First-principles data

According to DFT-PBE, gallium antimonide (F-43m, no. 216) (fixed InSb cell) has a bulk elastic modulus of 14 GPa. Measurements on unstrained GaSb (zincblende, F-43m) find a bulk modulus of 58 GPa (low-temperature limit).

At the DFT-PBE level, Mg2SnGeO6 (R3, no. 146) shows an a-axis length of 5.181 angstrom, a cell parameter along the c axis of 14.04 angstrom, a density ρ of 5.130 g/cc, a mean nearest-neighbour distance of 1.977 angstrom, a smallest first-neighbour distance of oxygen of 1.898 angstrom and a longest O bond length in the first coordination shell of 2.250 angstrom.

According to DFT-PBE, FeZrO3 (R3c, no. 161) has an E_f of -2.34 eV/atom.

At the DFT-PBEsol level, WMo (Cmmm, no. 65) shows a longest Mo bond length in the first coordination shell of 2.724 angstrom.

According to MACE-MPA-0 (machine-learned potential), Y3ScO6 (R-3, no. 148) has an E_f of -3.71 eV/atom.

According to PET-OMAD-S (machine-learned potential), W3Ge2Si4 (I4/mmm, no. 139) (+2.25% biaxial strain parallel to (001)) has an elastic strain energy of 18.82 meV atom⁻¹ and a mean in-plane stress σ∥ (positive = tensile) of 9.314 GPa.

According to AM05, Hf2Au (I4/mmm) has a cell volume per atom of 19.6 Å³/atom. In the lab, it shows a volume of 20.19 Å³/atom (diffraction).

According to DFT (LDA), Ta3VO10 (Pm, no. 6) (at 3 GPa) has a cell volume per atom of 12.6 Å³/atom.

At the PET-OMat-S (machine-learned potential) level, TiMoN2 (P-6m2, no. 187) shows a Voigt–Reuss–Hill shear modulus of 159.2 GPa, an E_VRH of 404.2 GPa, an elastic constant C11 of 508.0 GPa, an elastic constant C12 of 181.7 GPa, an elastic constant C13 of 172.7 GPa and an elastic constant C33 of 559.6 GPa.

At the rev-vdW-DF2 level, WMoS2Se2 (P-6m2, no. 187) (-3.6% biaxial strain parallel to (0001), zero out-of-plane strain) (remark: without LO-TO splitting) shows a highest phonon wavenumber at q = 0 (without LO–TO splitting) of 436 cm⁻¹.

According to DFT-PBE, HfZr2TiO8 (I-42m, no. 121) has an orientationally averaged effective hole mass (harmonic average) of 1.647 mₑ.

According to DFT-PBEsol, Ni2GeSi (P21) (-2.4% biaxial strain in the (001) plane) has a cell volume per atom of 11.8 Å³/atom.

At the DFT (LDA) level, a sheet of MgSn2O3 (+4% uniaxial strain along a shortest lattice vector) shows a CBM depth below vacuum of 2.77 eV.

According to PET-OMat-S+D3(BJ) (machine-learned potential), HfZr3SSe7 (P3m1, no. 156) has a cell volume per atom of 24.0 Å³/atom.

At the DFT-r2SCAN level, glaserite-type K3NaSe2O8 (-3% axial strain in the [1-100] direction) shows an electron effective mass of 0.56 mₑ.

At the PBE+D3(BJ) level, CdI2-type hafnium diselenide (+2% biaxial strain parallel to (0001)) shows an a-axis length of 3.790 angstrom, a cell parameter along the c axis of 6.016 angstrom, a density ρ of 7.464 g/cc, a mean nearest-neighbour distance of 2.684 angstrom, a smallest first-neighbour distance of selenium of 2.684 angstrom and a longest Se bond length in the first coordination shell of 2.684 angstrom. Measurements on unstrained HfSe2 (P-3m1) find a density of 7.46 g/cm³. Measurements on unstrained HfSe2 (hexagonal, P-3m1) find a = 3.75 Å.